First-principles data

Nb<sub>2</sub>O<sub>5</sub> (Pmm2) by MACE-MPA-0 (machine-learned potential) => atomic volume 13 A^3/atom; vs measured: Nb2O5 (C2/c): volume 11.91 Å³/atom (diffraction)
Na2H6SnSe6, sheet by r2SCAN => ionization energy 5.6 eV
MnFePt6 (P4/mmm) by LDA => magnetic moment per atom 1.1 μ_B/atom
rock-salt AgCl (Fm-3m), +0.75% uniaxial strain along [110] by rSCAN => calculated bandgap 1.4 eV; vs measured: unstrained AgCl (Fm-3m): band gap 3.25 eV (indirect)
ZnReS<sub>4</sub> (P2/m), under 12 GPa pressure by PBEsol => atomic volume 15 A^3/atom
Ge<sub>6</sub>SiO<sub>8</sub> (P6<sub>3</sub>mc) by PBEsol (remark: doubtful) => reciprocal of the direction-averaged inverse hole effective mass 3.157 m₀
Sr<sub>2</sub>ScNbO<sub>6</sub> (P4/mmm) by SevenNet-l3i5 (machine-learned potential) => atomic volume 14 A^3/atom
NaCl-type LaS by PBEsol => second-order elastic constant C<sub>44</sub> 23.13 GPa, ν<sub>VRH</sub> 0.293, polycrystalline longitudinal elastic wave velocity v<sub>l</sub> 5.051 km/s, speed of sound (shear waves, polycrystal) 2.731 km/s, Debye temperature from elastic wave velocities 312.7 K; vs measured: Debye temperature 276 K (NaCl type, calorimetric, from specific heat at helium temperatures)
ScZrIr<sub>4</sub> (F-43m) by PET-OMat-S (machine-learned potential) => min. optical phonon freq. at Γ (imag. as negative) -62.44 cm⁻¹
Fe (Fm-3m) by PBEsol (remark: doubtful) => average DOS within approximately ±0.2 eV of the Fermi level 1.635 states/eV per atom, average v<sub>F</sub> 3.703 10⁵ m/s, VRH shear modulus G 192.5 GPa, VRH-averaged elastic modulus E 480.3 GPa, second-order elastic constant C<sub>11</sub> 470.4 GPa, second-order elastic constant C<sub>12</sub> 239.8 GPa; vs measured: Fe (α, Im-3m): shear modulus 80 GPa (298 K), Young's modulus 200 GPa
Li<sub>16</sub>Ta<sub>2</sub>N<sub>8</sub>O (R-3), (0001)-plane biaxial strain: -0.75% by MACE-MPA-0 (machine-learned potential) => E<sub>strain</sub> 0.561 meV atom⁻¹, mean biaxial stress (tension positive) -1.238 GPa
WMoSi<sub>4</sub> (P2), (001)-plane biaxial strain: +1.5% by revPBE (remark: doubtful: it includes the strain energy of another functional's geometry) => E<sub>strain</sub> -3.388 meV atom⁻¹
ZrSi7C4Ge4 (P3m1) by rev-vdW-DF2 => volumetric mass density 4.277 g/cm^3, mean NN distance 2.140 Å, lattice constant a 3.050 Å, cell parameter along the c axis 30.18 Å, mean bond length between the Zr site and its 10 nearest neighbours 2.963 Å
Pb3CdTe4 (P4/mmm) by MACE-MPA-0 (machine-learned potential) => relative energy E<sub>rel</sub> (reference: Imma ordering) 4.740 meV atom⁻¹
calcite-type FeCO<sub>3</sub>, (11-20)-plane biaxial strain: +1% by PBEsol => out-of-plane strain normal to (11-20) -0.885 %
Co<sub>2</sub>Pt<sub>3</sub>Si<sub>10</sub> (I4/mmm), under 1.5 GPa pressure by r2SCAN => lattice constant a 3.848 Å, cell parameter along the c axis 29.01 Å, volumetric mass density 7.609 g/cm^3, mean NN distance 2.366 Å, min. Si–1NN distance 2.307 Å, longest Si–neighbour distance in the first coordination sphere 2.721 Å